Simulation summary

When unstrained Bi2Se3 (R-3m) is measured, the volume is 28.38 Å³/atom (diffraction). At the r2SCANh+SOC level, bismuth triselenide (P2$_1$/m) (-4.5% equibiaxial strain in (100)) shows a V/N of 32.3 Å³ per atom.
At the SCAN level, AsO$_3$Y (R3m) shows an average electron effective mass of 0.89 m₀.
At the hybrid DFT (HSE06) level, AsLi$_2$PZn$_2$ (Cm) (uniaxial strain ∥ [100]: +2.4%, transverse dimensions constant) shows a calculated min. direct gap of 1.675 eV.
According to EV93, F$_4$MgTl$_2$ (I4/mmm) has a mean electronic dielectric constant ε$_∞$ of 3.229, an orientationally averaged refractive index in the long-wavelength limit of 1.797 and an optical anisotropy Δn (n$_e$ − n$_o$) of -0.049.
At the DFT (r2SCAN) level, Ba$_4$BiITe$_2$ (I4/mmm) shows a V/N of 45.2 Å³ per atom.
According to DFT (PBEsol), Cu$_6$PtRh (P4/mmm) has a bulk resistivity at room temperature of 7.3 μΩ-cm.
At the vdW-DF-cx level, GeNi$_2$S$_4$ (I$\bar{4}$2m) (remark: doubtful: it includes the strain energy of another functional's geometry) shows a formation energy per atom of -0.37 eV per atom.
According to DFT (r2SCAN), Ca2RhAgGa (Imm2) (on the lattice of Ca2RhCuGa) has a ⟨d$_{NN}$⟩ of 2.707 Å and an Ag-site bond length averaged over the 10 nearest neighbours of 2.898 Å.
At the vdW-DF3-opt1 level, YTiSi (P4/nmm) shows a calculated E$_{gap}$ of 0.00 eV.
According to DFT (LDA), Mg$_2$NSc$_6$ (Fm$\bar{3}$m) has a lowest optical phonon frequency at Γ (imaginary shown as negative) of 53.67 cm-1.
At the rev-vdW-DF2+SOC level, PtCoNi2Si2 (P4mm) (on the lattice of PtPdNi2Si2) shows an average DOS within approximately ±0.2 eV of the Fermi level of 0.639 states/eV per atom, a maximum atom-resolved spin moment of 0.296 μ_B and a maximum absolute local orbital moment of 0.044 μ_B.
At the PET-OMAD-S (machine-learned potential) level, CdSnSTe (Pmm2) (on the lattice of CdHgSTe) shows a lowest optical phonon frequency at Γ (imaginary shown as negative) of -48.98 cm-1.